DFT results

According to GGA-PBEsol, Co5 Cr1 (P4/mmm) has a computed band gap of 0.00 eV. At the LDA level, carbon dioxide (CO2) (P42/mnm) (at 4 GPa) shows a computed band gap of 6.41 eV. According to r²SCAN, B2 LuZn (-2.4% biaxial strain in the (001) plane) has a volume of 20.3 Å³ per atom. Experiment gives unstrained LuZn (Pm-3m) a volume of 21.27 Å³/atom (diffraction). At the BLYP+D3(BJ) level, As2 Cd1 K4 (R-3m) shows a formation energy of -0.57 eV per atom.